Computed values

Within r2SCAN meta-GGA, CdHgSe2 in P-4m2 (+1% biaxial strain in the (001) plane) is found to have an E_strain of 0.639 meV atom⁻¹ and an average in-plane stress (σxx + σyy)/2 (tensile > 0) of 0.384 GPa. Ag2CuSn in I-4m2 was studied in MACE-MPA-0 (machine-learned potential), where its ΔHf equals 0.05 eV atom⁻¹. WN in I4/mmm (-1.2% biaxial strain in the (001) plane) was studied in PET-OMAD-S (machine-learned potential), where its E_strain equals 7.277 meV atom⁻¹ and its average in-plane stress (σxx + σyy)/2 (tensile > 0) equals -8.766 GPa. A free-standing 2D crystal of WMoSe4 was studied in DFT-LDA, where its IP equals 5.47 eV. Within PET-OMAD-S (machine-learned potential), Na4MgCd in I422 is found to have a bulk modulus K of 14 GPa. As measured, V2O5 (Pmmn) has a smallest direct gap of 2.3 eV (powder, diffuse reflectance). Within HSE06 hybrid DFT, V2O5 (vanadium pentoxide) in Pmmn is found to have a calculated direct gap Eg,dir of 3.429 eV. Ta3C2Si in P63/mmc was studied in PET-OMAD-S (machine-learned potential), where its Hill-averaged shear modulus GH equals 108.9 GPa, its Young's modulus (Voigt–Reuss–Hill average) equals 283.2 GPa, its elastic constant C11 equals 335.1 GPa, its elastic constant C12 equals 144.9 GPa, its elastic constant C13 equals 213.6 GPa and its elastic constant C33 equals 329.2 GPa. Within r2SCAN meta-GGA, MnFe2NiO6 in P-1 is found to have a maximum atom-resolved spin moment of 4.000 Bohr magnetons. Experimentally, unstrained BeSe (sphalerite, F-43m) has a density of 4.315 g/cm³. Within GGA-PBEsol, zinc-blende BeSe in F-43m (-2% uniaxial strain along [110]) is found to have a volumetric mass density of 4.369 g/cm³, an average nearest-neighbour interatomic distance of 2.207 Å, a shortest center-to-vertex distance in the Be coordination polyhedron of 2.207 Å, a distance from Be to its farthest first-shell neighbor of 2.222 Å and a mean transverse strain ε_trans of 0.419 %. Measurements on unstrained Ni0.75Pt0.25 (alloy) find a saturation moment per atom of 0.44 μB. Within GGA-PBE, PtNi3 in C2/m (+0.5% uniaxial strain along [001]) is found to have a net magnetization of 0.60 μB per atom. Experimentally, unstrained SnO2 (P42/mnm) has a Young's modulus of 263 GPa (298 K). Experimentally, unstrained SnO2 (cassiterite (rutile structure), P42/mnm) has a shear modulus of 101.8 GPa (298 K, isotropic average). fluorite-type tin dioxide (on the lattice of ZrO2) was studied in GGA-PBEsol, where its Hill-averaged shear modulus GH equals 66.45 GPa, its Young's modulus (Voigt–Reuss–Hill average) equals 181.2 GPa, its elastic constant C11 equals 525.8 GPa, its elastic constant C12 equals 68.30 GPa and its elastic constant C44 equals 19.00 GPa. Within SevenNet-0 (machine-learned potential), MgZnO2 in P3m1 is found to have a volume of 12.3 Å³ per atom. Within GGA-PBEsol, AlYO3 in P3m1 (at 6 GPa) is found to have a lowest zone-center optical phonon frequency (negative if imaginary) of 153.7 1/cm. A free-standing 2D crystal of SnSe2 (tin diselenide) (on the lattice of SnS2) was studied in HSEsol, where its IP equals 6.16 eV. Within HSEsol, Ba2TiSnO6 in Amm2 (+1.6% uniaxial strain along [001]) is found to have a calculated direct gap Eg,dir of 4.133 eV. Within GGA-PBEsol, Y2ScInN4 in P2/m is found to have a mean distance d_avg of the 6 nearest atoms from the In site of 2.365 Å.